First-principles data

MACE-MPA-0 (machine-learned potential) run on MnSb (P6₃/mmc) finished: ΔHf = -0.06 eV/atom [expt.: formation enthalpy -0.26 eV/atom (298 K, thermochemical tables)]
DFT (LDA) run on ZnGa₂S₂Se₂ (Cmm2), neutral Hᵢ defect, simulation box of 28 atoms finished: largest atomic shift in the host crystal = 0.276 angstrom
DFT (PBEsol) run on GaAlP2 (R3m), (11-20) surface, 7.7 Å film finished: valence band maximum below the vacuum level = 5.59 eV
DFT (PBEsol) run on ScAl₂InO₆ (Cm) finished: mean atomic volume = 11.1 Å³ per atom